Computed values

Crystal	Space group	System	observed	Functional	Remark	Result
Sn2Si3Ge5	Cm	neutral vacant germanium site (Va(Ge)) (site 5 of 5), 30-atom cell, chemical potentials of the pure elements	-	DFT-PBE	-	ΔE_f 1.22 eV
NaLiTaNbO6	R3	neutral Nb vacancy, 40-atom cell, from the pure elements	-	DFT-PBEsol	-	ΔE_f 17.19 eV
AgAlTe2	P3m1	-	AgAlTe2 (I-42d): volume 29.31 Å³/atom (diffraction)	PET-MAD-S 1.6 (machine-learned potential)	-	V/N 31.3 A^3/atom
CdHg2S3	P3m1	lithium dopant on a cadmium site (Li(Cd)), substitution level 1/4	-	SevenNet-l3i5 (machine-learned potential)	-	substitution energy E_sub -0.58 eV
Al3In5Ga2As10	Pm	-	-	DFT-PBE	doubtful: it includes the strain energy of another functional's geometry	enthalpy of formation -0.29 eV per atom
chalcopyrite CuGaSe2	-	nickel dopant on a copper site (Ni(Cu)), substitution level 1/8	-	DFT-PBEsol	-	cell length a 5.566 angstrom; cell parameter along the c axis 11.07 angstrom; avg. dopant–NN distance (4 neighbors) 2.321 angstrom; relative variation of the volume per atom -0.385 %
SnSi5	Pm	-	-	MACE-MPA-0 (machine-learned potential)	-	enthalpy of formation 0.09 eV per atom
YMnAl	P4/nmm	(100) surface, d_slab = 10.5 Å	-	DFT-PBEsol	-	surface energy per unit area 1.50 J/m2
B20 CoSi	P213	zinc dopant on a cobalt site (Zn(Co)), substitution level 1/16	-	DFT-PBE	doubtful: the moment doesn't fit the electron count, so bands are partly filled on this k-mesh	total spin moment per cell 0.510 μ_B; maximum local spin moment 0.048 μ_B
10H-PbI2	-	2D form, thickness 1 layer	-	r²SCAN+D3(BJ)	-	cleavage energy E_cl 0.17 J/m2
Ga2Al3P3As2	Cm	-	-	DFT-PBEsol	doubtful	average electron effective mass 0.34 m_0
FeCo2Ni3	P4mm	(110) surface, d_slab = 5.2 Å	-	AM05	-	magnetic moment 1.41 μB per atom
ScInSiGeO7	P1	neutral vacant oxygen site (Va(O)) (site 6 of 7), 33-atom cell, chemical potentials of the pure elements	-	DFT-PBE	-	ΔE_f 5.14 eV
TiMo3C2Si2	P3m1	iron dopant on a molybdenum site (Fe(Mo)) (site 2 of 3), x_Fe = 16.7%	-	optB86b-vdW	-	DOS within ~0.4 eV of E_F 0.514 states/eV per atom
CoSn2	I4/mcm	neutral tin self-interstitial (Sn(i)), periodic cell with 24 atoms	-	DFT-PBE	-	DOS within ~0.4 eV of E_F 0.510 states/eV per atom; spin polarization P close to the Fermi level -5.88 %; total spin moment per cell 2.244 μ_B; maximum local spin moment 0.981 μ_B
perovskite KMgF3	-	antimony dopant on a magnesium site (Sb(Mg)), substitution level 1/7	-	DFT-PBEsol	-	total spin moment per cell 1 μ_B; maximum local spin moment 0.314 μ_B